Computed values

| Compound | Space group | System | experiment | Functional | Remark | Result |
|---|---|---|---|---|---|---|
| VSe | No. 194 | (10-10)-plane biaxial strain: -2.4% | unstrained VSe (NiAs type, P63/mmc): a = 3.66, c = 5.95 Å (298 K) | DFT-r2SCAN | not the ground state | lattice constant c 6.050 Å; density 5.768 g/cm³; mean distance to the nearest neighbour 2.646 Å; shortest distance from Se to its first shell of neighbours 2.646 Å; longest distance from Se to its first shell of neighbours 2.674 Å; strain normal to the (10-10) plane 1.904 % |
| Bi2PbS4 | No. 166 | - | Bi2PbS4 (Pnma): volume = 24.86 Å³/atom (diffraction) | rev-vdW-DF2 | - | volume 26.2 Å³/atom |
| Sn3Se4 | No. 14 | - | - | r2SCAN+rVV10 | - | density 6.003 g/cm³; mean distance to the nearest neighbour 2.703 Å; lattice constant a 7.165 Å; lattice constant b 7.080 Å; lattice constant c 7.420 Å; β of the conventional cell 98.97 ° |
| CsBH2F2 | No. 115 | ordered Pmm2 structure with 67% unlike-atom pairs | - | optB88-vdW | doubtful | mean electron mass 1.04 m_e |
| Zn6SSe2Te3 | Pmm2 | - | - | DFT-r2SCAN | - | volume 25.0 Å³/atom |
| Ta3TiB4 | No. 25 | [001] axis strained uniaxially by +1.2% | - | DFT-r2SCAN | - | volume 11.2 Å³/atom |
| Cu2YLaO4 | No. 164 | - | - | DFT-PBEsol | - | elastic constant C33 239.0 GPa; elastic constant C44 11.23 GPa; Poisson's ratio (Hill average) 0.387; longitudinal speed of sound in a polycrystal 5.421 km/s; transverse speed of sound in a polycrystal 2.327 km/s; elastic Debye temperature 308.0 K |
| VNiO4 | No. 13 | [010] axis strained uniaxially by -2.25% | - | DFT-PBEsol | - | net moment 0.15 μB/atom |
| Ni4ZrHf2Si4 | No. 71 | [001] axis strained uniaxially by +2% | - | optB86b-vdW | - | density of states within about 0.4 eV of the Fermi level 0.397 states/eV per atom |
| B4N2PSb | No. 160 | - | - | vdW-DF-C09 | - | calculated band gap 0.00 eV |
| SnSeTe | No. 1 | - | - | rev-vdW-DF2 | - | volume 28.2 Å³/atom |
| Mo3W2Ta3 | No. 71 | - | - | DFT-PBEsol | - | volume 16.2 Å³/atom |
| ZrNa2SeO6 | No. 148 | - | - | HSEsol | - | calculated smallest direct gap 3.493 eV |
| Hg6Cd2S5Te3 | No. 156 | - | - | DFT-r2SCAN | doubtful | energy of formation -0.28 eV/atom |
| C6H6N2O5 | P21/c | - | - | HSE06+D3 | - | lattice constant a 6.602 Å; lattice constant b 8.185 Å; lattice constant c 15.64 Å; density 1.622 g/cm³; mean distance to the nearest neighbour 1.134 Å; β of the conventional cell 115.6 ° |
| Mg5Ru4In | P4/mmm | - | - | r2SCAN+SOC | - | volume 16.3 Å³/atom |